DFT results

Y6Co4NiPd [I4/mmm] was studied in r2SCAN (remark: without LO-TO splitting), where its highest-frequency Γ mode without LO–TO splitting equals 192 1/cm. Within r2SCAN, BSi2Bi [I-42d] is found to have a volume of 19.4 A^3/atom. Ag2MnZrSe4 [Fmm2] was studied in HSE06, where its arithmetic mean of the Voigt and Reuss shear moduli equals 9.95 GPa, its E_VRH equals 27.90 GPa, its highest Γ-point phonon frequency of the simulation cell equals 265.1 1/cm, its maximum site-projected spin moment equals 4.555 μ_B, its Hill-averaged Poisson ratio equals 0.401 and its v_L (polycrystal) equals 3.438 km s⁻¹. Li7O2I3 [I4/mmm] was studied in r2SCAN, where its harmonic mean of the directional hole effective masses equals 1.952 m_0. Ba2CdBi2 [Cmc2_1] was studied in r2SCAN, where its volume equals 40.3 A^3/atom. AlB2-type zirconium boride (+6.75% shear, axes [11-20] and [1-100]) was studied in HSE12+SOC, where its DOS within ~0.2 eV of E_F equals 0.077 states/eV per atom, its E_strained − E_unstrained equals 41.49 meV per atom and its shear stress τ equals 19.32 GPa. Within PBEsol, BaPbLu4O8 [Amm2] (remark: without LO-TO splitting) is found to have a highest-frequency Γ mode without LO–TO splitting of 574 1/cm. Within PET-OMat-S (machine-learned potential), Hf3TiC2Ge2 [P3m1] is found to have an arithmetic mean of the Voigt and Reuss shear moduli of 94.23 GPa, an E_VRH of 233.5 GPa, a C11 of 264.1 GPa, a C12 of 101.0 GPa, a C13 of 88.80 GPa and a C33 of 257.8 GPa. HfPdGe [F-43m] (same cell size and shape as TiPdGe) was studied in PBEsol, where its mean nearest-neighbor separation equals 2.548 Å and its average nearest-neighbor distance at the 4-coordinate Hf site equals 2.548 Å. Zr2AlC [C2/m] was studied in PBEsol, where its calculated band gap equals 0.00 eV. CsLiCdO2 [P3m1] was studied in HSE06, where its calculated E_g^dir equals 2.549 eV. Within PBEsol, InGeO3 [P-31m] is found to have an average high-frequency dielectric constant of 4.251 and an isotropically averaged refractive index n(λ → ∞) of 2.062. Sr2NiZnN [P4/mmm] was studied in r2SCAN, where its volume equals 21.0 A^3/atom. Within WC, HfTa2 [P-62m] (remark: doubtful: it includes the strain energy of another functional's geometry) is found to have a formation energy from the elements of 0.28 eV atom⁻¹. Rb2TiCl4Br2 [I4/mmm] was studied in r2SCAN, where its calculated band gap equals 2.04 eV. lanthanum(II) bromide [R3m] ((0001) biaxial strain, ε = +2.4%) was studied in HSE06+D3(BJ), where its calculated band gap equals 0.00 eV. Within SevenNet-0 (machine-learned potential), CaOs2Al3 [P4/mmm] is found to have an arithmetic mean of the Voigt and Reuss shear moduli of 33.54 GPa, an E_VRH of 92.71 GPa, a C11 of 162.0 GPa, a C12 of 128.4 GPa, a C13 of 105.9 GPa and a C33 of 175.6 GPa. Ca2ZnNAs [P2_1/m] was studied in HSE06, where its calculated band gap equals 1.52 eV. Ra2ZrSnO6 [Fm-3m] was studied in PET-MAD-S 1.6 (machine-learned potential), where its volume equals 15.3 A^3/atom. Within HSE06+BSE, LaBS3 [C2/m] is found to have a 589 nm refractive index with excitonic contributions included of 2.858. Within LDA, CaLa [P4/nmm] (remark: doubtful) is found to have a mean magnitude of the group velocity on the Fermi surface of 1.763 10⁵ m/s. Ca3HgF8 [Pm-3m] was studied in mBEEF, where its calculated band gap equals 3.82 eV. SrSnHgO2Br2 [Cm] was studied in r2SCAN, where its volume equals 23.1 A^3/atom. Within optB86b-vdW, Sr2PtZn [R3m] is found to have a DOS within ~0.2 eV of E_F of 0.573 states/eV per atom and a mean magnitude of the group velocity on the Fermi surface of 4.842 10⁵ m/s. Within WC, TiRuFeGe [F-43m] (remark: doubtful: the gap is so narrow that the bands may be crossed or inverted) is found to have a calculated band gap of 0.10 eV. Pb2CoZnO2Se2 [P3m1] was studied in SevenNet-0 (machine-learned potential) (remark: not the ground state; without LO-TO splitting), where its highest-frequency Γ mode without LO–TO splitting equals 478 1/cm. NiRh2Al3 [P-3m1] was studied in PBEsol+DMFT, where its maximum dynamically screened moment of a d shell in the paramagnetic state equals 0.118 μ_B, its highest instantaneous on-site magnetic moment of the d electrons equals 1.104 μ_B and its mass enhancement m*/m equals 1.174. Within HSE06+BSE, ordered Zn0.5Cd0.5Cl2 [P222_1] is found to have a lowest direct exciton binding energy of 0.795 eV, a spectral position of the lowest-energy bright exciton of 4.174 eV and a 589 nm refractive index with excitonic contributions included of 1.875. Within PBEsol, Na2HfCl4Br2 [I4/m] (remark: doubtful) is found to have a conduction-band effective mass of 2.67 m_0. Within PBEsol, CsRb2NbSe3Te [Cm] is found to have a volume of 38.0 A^3/atom. Mg3Cd3HfO8 [C2/m] was studied in r2SCAN, where its highest Γ-point phonon frequency of the simulation cell equals 632.7 1/cm and its mixing energy relative to Mg6HfO8 and Cd6HfO8 in the Fm-3m structure equals 71.12 meV per atom. As measured, PdCoO2 (R-3m) has a plasma energy of 0.285 eV (along c, at room temperature, from a fit to reflectance spectra, on a single crystal). delafossite PdCoO2 [R-3m] (under 2.5 GPa pressure) was studied in PBEsol (remark: doubtful: two programs disagree under PBEsol), where its Drude plasma energy ħω_p along the c axis equals 0.319 eV and its ρλ along the c-axis equals 2295 10⁻¹⁶ Ω m².